First-principles data

## zirconium nitride bromide (ZrNBr), ultrathin sheet, bilayer, one layer rotated by 180°, Br directly above N
r²SCAN+rVV10 results
electron affinity (EA): 4.69 eV

## Al2As3GaIn3Sb3 (Pmm2), (1+1) SL
PBE+D3 results
calculated bandgap energy: 0.00 eV

## cubic SZO
DFT-PBE results
remark: doubtful
directional harmonic mean hole mass ⟨1/m_h*⟩⁻¹: 1.242 m_e

## CN2Ta2Ti (Pm)
DFT-r2SCAN results
volume per atom: 11.3 Å³/atom

## cadmium(II) bromide (CdBr2), ultrathin sheet, parallel bilayer, Br-on-Cd stacking
rev-vdW-DF2 results
interlayer binding energy of the bilayer: 0.188 J/m^2

## VSnSe4 (P2/m)
DFT-r2SCAN results
density of states N(E) averaged over approximately E_F ± 0.4 eV: 0.518 states/eV per atom
spin polarization P close to the Fermi level: 51.27 %
largest atomic spin magnetic moment: 1.398 μB

## AlAsInSb (Pmm2)
DFT-PBEsol results
formation enthalpy: -0.18 eV per atom

## CoPtSi2 (P4mm)
DFT-PBE results
remark: doubtful: it includes the strain energy of another functional's geometry
formation enthalpy: -0.46 eV per atom

## AsCd4Cl2P (Pm), (2+2) SL
PET-MAD-S 1.6 (machine-learned potential) results
volume per atom: 28.5 Å³/atom

## AgAuCo2Fe4 (Pmmm), (1+1) SL
EAM (force field) results
remark: doubtful: it relaxed to a cell whose proportions differ from the given one's by over 8%
G_H: 41.05 GPa
Young's modulus E in the Hill approximation: 111.9 GPa

## Cd4TeSSe2 (P3m1), 1 + 1 superlattice
r²SCAN+rVV10 results
conduction-band effective mass: 0.09 m_e

## AsMnNi (Pmm2)
MS2 results
calculated bandgap energy: 0.00 eV

## CdI2, sheet, two layers, turned 180°, I over I
DFT-r2SCAN results
calculated bandgap energy: 2.75 eV

## molybdenum disulphide (MoS2), ultrathin sheet
rev-vdW-DF2 results
calculated bandgap energy: 1.79 eV

## Li2Zn3Te4 (P-43m)
HSE06@PBE results
calculated bandgap energy: 2.43 eV

## molybdenum diselenide (MoSe2), ultrathin sheet
HSE06@PBE results
calculated smallest direct gap: 2.171 eV

## cadmium(II) chloride (CdCl2), ultrathin sheet
DFT-HSE06 results
calculated bandgap energy: 5.12 eV

## BiSbS3, sheet, two layers, parallel, S over S
r²SCAN+D3(BJ) results
remark: doubtful
E_vac − E_VBM: 6.24 eV

## SSeTi (P-3m1), (2+2) SL
DFT (LDA) results
remark: doubtful
density of states N(E) averaged over approximately E_F ± 0.4 eV: 0.301 states/eV per atom

## Mn2Co2SbAs (P-4m2), 2 + 2 superlattice
optB86b-vdW results
magnetic moment: 1.00 Bohr magnetons per atom

## HfTiCN (P-6m2), 2 + 2 superlattice
MACE-MPA-0 (machine-learned potential) results
bulk modulus K: 238 GPa

## MoSeTe, sheet
DFT-HSE06 results
calculated bandgap energy: 1.86 eV

## platinum diselenide (PtSe2), ultrathin sheet, bilayer, parallel stacking, Se above subsurface Se
DFT (LDA) results
E_vac − E_VBM: 5.02 eV

## NiPdPtSi4Ti (Pm), (1+1) SL
MACE-MPA-0 (machine-learned potential) results
formation enthalpy: -0.52 eV per atom

## BiSbTe3, ultrathin sheet, bilayer, parallel stacking, Te over Te
PBE+D3(BJ) results
lattice constant a: 4.280 angstrom
average nearest-neighbour interatomic distance: 3.046 angstrom
thickness between the outermost atoms: 18.71 angstrom
distance between the centres of the two layers: 11.21 angstrom

## Cd2SeTe (P-4m2)
Stillinger-Weber (force field) results
volume per atom: 30.7 Å³/atom

## C4Si2VW (P3m1), (2+2) SL
DFT (LDA) results
density of states N(E) averaged over approximately E_F ± 0.4 eV: 0.490 states/eV per atom

## MoO3 (Pm-3m)
revPBE results
calculated bandgap energy: 0.00 eV
experimental value: MoO3 (orthorhombic layered, Pnma): band gap = 3.0 eV

## BiSbSeTe2, sheet, two layers, parallel, Te over Se
DFT (LDA) results
calculated bandgap energy: 0.48 eV

## cobalt ditelluride (CoTe2), ultrathin sheet, bilayer, parallel stacking, Te over Te
DFT-r2SCAN results
density of states N(E) averaged over approximately E_F ± 0.2 eV: 0.533 states/eV per atom

## niobium disulphide (NbS2), ultrathin sheet, 180°-twisted bilayer, S-on-S stacking
DFT (LDA) results
work function φ: 6.32 eV

## lanthanum yttrium oxide (LaYO3) (P3m1), (1+1) SL
DFT-PBEsol results
calculated bandgap energy: 3.96 eV